First-principles data

With PBE, we obtain for Rb2LiOs2O6 (R-3) a maximum site-projected spin moment of 0.245 μ_B.
Calculations on Zn₂Co₃NiO₈ (R3̄m, No. 166) with PBE+U yield a maximum site-projected spin moment of 1.510 μ_B.
With r²SCAN, we obtain for Ba₃Sr₂Mn₅O₁₅ (P3̄m1, No. 164) a maximum site-projected spin moment of 2.790 μ_B.
With RPBE, we obtain for RbFeF₃ (Pm3̄m, No. 221) (remark: not the ground state) a maximum site-projected spin moment of 3.574 μ_B. When it is measured, the ordered moment is 4.6 μB (for Fe).
Calculations on CsBiV₂O₇ (Pmc2₁, No. 26) with r²SCAN yield a maximum site-projected spin moment of 0.000 μ_B.
With HSE06, we obtain for orthorhombic CrVO₄ (Cmcm, No. 63) (remark: not the ground state) a maximum site-projected spin moment of 2.881 μ_B. When it is measured, the ordered moment is 2.1 μB (powder, for Cr, 4.2 K, low-resolution neutron diffraction).
Calculations on Na2NiCl4 (I41/amd) (spins alternating (001) planes) with PBEsol yield a maximum site-projected spin moment of 1.425 μ_B and a ΔE relative to the ferromagnetic (FM) start of 5.09 meV per Ni atom.
Calculations on Fe₂OSe (Cmmm, No. 65) with optB86b-vdW+U yield a maximum site-projected spin moment of 3.487 μ_B.
Calculations on Sr3HfMn2O9 (P-3m1) with PBE+U yield a maximum site-projected spin moment of 3.030 μ_B.
With PBEsol+U, we obtain for Be₃CoO₄ (I4̄2m, No. 121) a maximum site-projected spin moment of 2.705 μ_B.
With rSCAN, we obtain for Cs4MnNi3F12 (R-3m) a maximum site-projected spin moment of 4.640 μ_B.
With PBEsol, we obtain for FeNiO₂ (C2/m, No. 12) (+1% uniaxial strain along [010]) a maximum site-projected spin moment of 3.314 μ_B, a strain energy per atom of 0.440 meV per atom and a longitudinal stress in uniaxial tension (+) or compression (−) of 1.217 GPa.
With r²SCAN, we obtain for RbCuVF₅ (Imma, No. 74) a maximum site-projected spin moment of 2.000 μ_B.
With PBE, we obtain for V₃Pd₅Pb₂ (R3̄m, No. 166) a maximum site-projected spin moment of 2.210 μ_B.
Calculations on Li5Fe2Ni5O12 (C2) with PBE+U yield a maximum site-projected spin moment of 4.230 μ_B.
Calculations on NbMoO₅ (Amm2, No. 38) with PBE (remark: doubtful) yield a maximum site-projected spin moment of 0.477 μ_B.
Calculations on B2 MnPd (+1.5% biaxial strain in the (001) plane) with SCAN (remark: doubtful: the cells may differ in a second way, such as a distortion that only some of them made, so their differences needn't come from the stated change) yield a maximum site-projected spin moment of 4.104 μ_B. As measured, unstrained MnPd (P4/mmm) has an ordered moment of 4.4 μB (for Mn, neutron diffraction).
Calculations on Cd2MnSeTe2 (Imm2) (-2% biaxial strain in the (001) plane) with HSE06 yield a maximum site-projected spin moment of 4.465 μ_B.
Calculations on RuCoSi₂ (P2₁, No. 4) with PBEsol yield a maximum site-projected spin moment of 0.555 μ_B.
With PBEsol, we obtain for LiMnO₂ (Fddd, No. 70) a maximum site-projected spin moment of 3.010 μ_B. In the lab, LiMnO2 (Pmmn) shows an ordered moment of 3.69 μB (for Mn, 11 K, neutron powder diffraction).
Calculations on BaCdMn₂O₆ (P6̄m2, No. 187) with LDA yield a maximum site-projected spin moment of 2.570 μ_B.
With LDA, we obtain for monoclinic MnSb₂S₄ (+1.5% biaxial strain in the (001) plane) a maximum site-projected spin moment of 4.158 μ_B.
With TASK, we obtain for NiPSe3 (R3) (+1.5% biaxial strain in the (0001) plane) a maximum site-projected spin moment of 1.404 μ_B.
With WC, we obtain for Sr₃VMoO₇ (I4mm, No. 107) (remark: doubtful) a maximum site-projected spin moment of 0.651 μ_B.